Calculated properties

CMn4P (I422, no. 97) | PBEsol (remark: without LO-TO splitting) | highest optical phonon frequency at Γ 514 cm-1
Hf3O (R-3c, no. 167) | HISS (remark: without LO-TO splitting) | highest optical phonon frequency at Γ 463 cm-1
stannite-type CdCu2SiTe4 | SevenNet-l3i5+D3(BJ) (machine-learned potential) (remark: without LO-TO splitting) | highest optical phonon frequency at Γ 355 cm-1
BaCa2O6Se (R-3, no. 148) | r²SCAN (remark: without LO-TO splitting) | highest optical phonon frequency at Γ 689 cm-1
As2Cu2PbSr (P-3m1, no. 164) | HSE06 (remark: without LO-TO splitting) | highest optical phonon frequency at Γ 195 cm-1
Ga3AlBP5 (Imm2) | r²SCAN (remark: without LO-TO splitting) | highest optical phonon frequency at Γ 634 cm-1
AlTa2 (P6_3/mmc, no. 194) | HSE06 (remark: without LO-TO splitting) | highest optical phonon frequency at Γ 366 cm-1
AuInNi2 (P4/mmm, no. 123) | PBEsol (remark: without LO-TO splitting) | highest optical phonon frequency at Γ 227 cm-1
cesium tantalate (Pm-3m, no. 221) | r²SCAN (remark: without LO-TO splitting) | highest optical phonon frequency at Γ 431 cm-1
Cs3S2Se2Ta (Fmm2, no. 42), ε_biax = +2% in the (001) plane | r²SCAN (remark: without LO-TO splitting) | highest optical phonon frequency at Γ 430 cm-1
Rh3Sb (Pm-3m, no. 221), ε_biax = +2.4% in the (001) plane | PBEsol (remark: without LO-TO splitting) | highest optical phonon frequency at Γ 230 cm-1
Fr2H3Na (I4/mmm, no. 139) | LDA+SOC (remark: without LO-TO splitting) | highest optical phonon frequency at Γ 817 cm-1
Sc5Ir (C2/m) | PBEsol (remark: without LO-TO splitting) | highest optical phonon frequency at Γ 264 cm-1
B2BaO6Zr (R-3, no. 148) | PBEsol (remark: without LO-TO splitting) | highest optical phonon frequency at Γ 1240 cm-1
Hg4MgSTe4 (Imm2, no. 44) | r²SCAN (remark: without LO-TO splitting) | highest optical phonon frequency at Γ 306 cm-1
GaAl3Sb3As (Pmm2), -0.75% biaxial strain in the (100) plane | HSE06 (remark: without LO-TO splitting) | highest optical phonon frequency at Γ 354 cm-1
AlGaIn2S4 (I-42m, no. 121) | PBEsol (remark: without LO-TO splitting) | highest optical phonon frequency at Γ 467 cm-1
In2Ga2P2SbAs (P2) | PBEsol (remark: without LO-TO splitting) | highest optical phonon frequency at Γ 310 cm-1
As5GaIn6Sb2 (R3m, no. 160) | PET-OMat-S (machine-learned potential) (remark: without LO-TO splitting) | highest optical phonon frequency at Γ 208 cm-1
Ge2LaMgPd2 (P-3m1, no. 164) | PBEsol (remark: without LO-TO splitting) | highest optical phonon frequency at Γ 273 cm-1
Pb3S3SeZn (R3m, no. 160), at the lattice parameters of SnPb3S3Se | MACE-MPA-0 (machine-learned potential) (remark: doubtful: a control may not isolate what it is meant to, or may not be quite as described; without LO-TO splitting) | highest optical phonon frequency at Γ 244 cm-1
solid hydrogen peroxide (HO) | vdW-DF-cx (remark: without LO-TO splitting) | highest optical phonon frequency at Γ 2806 cm-1
AuCdNiSr (R3m, no. 160), ε_biax = +1.5% in the (11-20) plane | PBEsol (remark: without LO-TO splitting) | highest optical phonon frequency at Γ 201 cm-1
AlAs2B (Pmm2, no. 25), ε_biax = -1.5% in the (001) plane | PBEsol (remark: without LO-TO splitting) | highest optical phonon frequency at Γ 633 cm-1
AuMoV2 (P4/mmm, no. 123) | PET-MAD-S 1.6 (machine-learned potential) (remark: without LO-TO splitting) | highest optical phonon frequency at Γ 262 cm-1
lead dioxide (I4/m, no. 87), uniaxially strained by -4.5% along [110], zero transverse strain | CHGNet 0.3.0 (machine-learned potential) (remark: without LO-TO splitting) | highest optical phonon frequency at Γ 576 cm-1; vs measured: unstrained PbO2 (P42/mnm): highest zone-centre phonon = 653 cm⁻¹ (Raman)
As2BaLi4 (R-3m, no. 166) | PET-OMat-S (machine-learned potential) (remark: without LO-TO splitting) | highest optical phonon frequency at Γ 390 cm-1
Cd3Hg2MgTe6 (P3m1, no. 156), +3.6% axial strain in the [1-100] direction | MACE-MPA-0 (machine-learned potential) (remark: without LO-TO splitting) | highest optical phonon frequency at Γ 234 cm-1
CaCuO2 (P4/mmm), +3% biaxial strain in the (100) plane | HSE06 (remark: without LO-TO splitting) | highest optical phonon frequency at Γ 654 cm-1; vs measured: CaCuO2 (infinite-layer, P4/mmm): highest zone-centre phonon = 573 cm⁻¹ (film, 300 K, infrared reflectivity)
S3Se2Sn3Te (P3m1, no. 156), at the lattice parameters of Zr3S3Se2Te | r2SCAN+rVV10 (remark: without LO-TO splitting) | highest optical phonon frequency at Γ 336 cm-1
Au4BiCa4Sb3 (P-43m, no. 215) | SevenNet-0 (machine-learned potential) (remark: without LO-TO splitting) | highest optical phonon frequency at Γ 154 cm-1
Lu7InO12 (Pm), on the lattice of Sc7InO12 | PBEsol (remark: without LO-TO splitting) | highest optical phonon frequency at Γ 715 cm-1